Computed values

HSE06 run on Ag8Pb (space group I4/mmm) finished: calculated E_gap = 0.00 eV
r²SCAN run on wurtzite InP (space group P63mc), +1.5% shear strain between [0001] and [1-100] finished: calculated E_gap = 1.09 eV [measured: InP (P63mc): band gap 1.42 eV (nanostructure, 300 K, photoluminescence)]
r²SCAN+D3(BJ) run on anti-ReO3 Cu3N finished: calculated E_gap = 0.22 eV [measured: optical gap 1.92 eV (anti-ReO3, UV-vis absorption)]
HSE06 run on spinel ZnGa2O4, +1.6% uniaxial strain along [001], other dimensions held finished: calculated E_gap = 4.20 eV
HSE06 run on thortveitite-type Sc2Si2O7 finished: calculated E_gap = 6.48 eV
PBEsol run on Cr3Mo3Si2 (space group R-3), at 7.5 GPa finished: calculated E_gap = 0.00 eV
PBEsol run on Cd5MgS3Se3 (space group P3m1) finished: calculated E_gap = 0.85 eV
PBEsol run on cubic BaTiO3 (space group Pm-3m) finished: calculated E_gap = 1.82 eV [measured: band gap 3.41 eV (thermal gap from high-temperature equilibrium conductivity (above 600 C), conductivity minimum vs PO2)]